Computed values

Within rSCAN, a hexagonal-diamond germanium(11-20) slab (H-terminated 8.0 Å slab) is found to have a calculated band gap of 1.7 eV.
A 2D sheet of SSeTi was studied in DFT-PBE, where its calculated band gap equals 0.3 eV.
rhombohedral Fe$_{6}$LiSi$_{4}$ in R-3m was studied in DFT-PBEsol, where its calculated band gap equals 0.0 eV.
Within DFT-r2SCAN, a trigonal C$_{2}$IY$_{3}$(11-20) slab in P-3m1 (5.6 Å thin film) (remark: doubtful: so small a gap may close between the k-points) is found to have a calculated band gap of 0.0 eV.
a rhombohedral ordered AlP$_{0.5}$As$_{0.5}$(11-20) slab in R3m (7.9 Å thin film) was studied in DFT-PBE, where its calculated band gap equals 1.3 eV.
Within WC, ZrTiO4 in P2/c is found to have a calculated band gap of 2.8 eV. Measurements on ZrTiO4 (alloy, Pbcn) find a band gap of 3.65 eV (diffuse reflectance at room temperature).
Within PBE0@PBE, the (010) surface of In2AlGaP4 in Cm (4.0 Å film) is found to have a calculated band gap of 3.4 eV. Experimentally, bulk Al0.25Ga0.25In0.5P (alloy, F-43m) has a band gap of 2.25 eV (disordered alloy, at direct-indirect crossover composition).
Within HSEsol, monoclinic Mo$_{4}$S$_{3}$Se$_{2}$Te$_{3}$ in Cm is found to have a calculated band gap of 1.0 eV.
A sheet of Mo2SeSTe2 was studied in DFT-HSE06, where its calculated band gap equals 1.8 eV.
The (010) face of scotlandite (lead sulfite) (8.0 Å thin film) was studied in DFT-PBEsol, where its calculated band gap equals 2.6 eV.
an orthorhombic CCsN(010) slab in Amm2 (17.2 Å thin film) was studied in r²SCAN+D4, where its calculated band gap equals 4.7 eV.
Within DFT-PBE, a monoclinic ordered Cd$_{0.25}$Mg$_{0.75}$O(010) slab in Cm (8.4 Å thin film) is found to have a calculated band gap of 2.0 eV.
Pb2SnS2Se in C2 was studied in DFT-PBE (remark: doubtful: so small a gap may close between the k-points), where its calculated band gap equals 0.1 eV.
a rhombohedral ordered Al$_{0.5}$In$_{0.5}$N(11-20) slab in R3m (4.9 Å thin film) was studied in HSE06@PBE, where its calculated band gap equals 1.6 eV. As measured, Al0.5In0.5N (alloy, wurtzite, P63mc) has an optical gap of 2.56 eV (film, sputtered on sapphire, degenerate n-type 10^20-10^21 cm-3, Burstein-Moss shifted).
Within HSE06@PBE, 3R-MoSe2 in R3m is found to have a calculated band gap of 1.3 eV. Measurements on MoSe2 (3-layer polytype, R3m) find an optical gap of 1.4 eV (nanostructure, 2 layers, 4 K, photoluminescence).
Within DFT-HSE06, orthorhombic manganese selenite in Pnma (remark: not the ground state) is found to have a calculated band gap of 4.2 eV.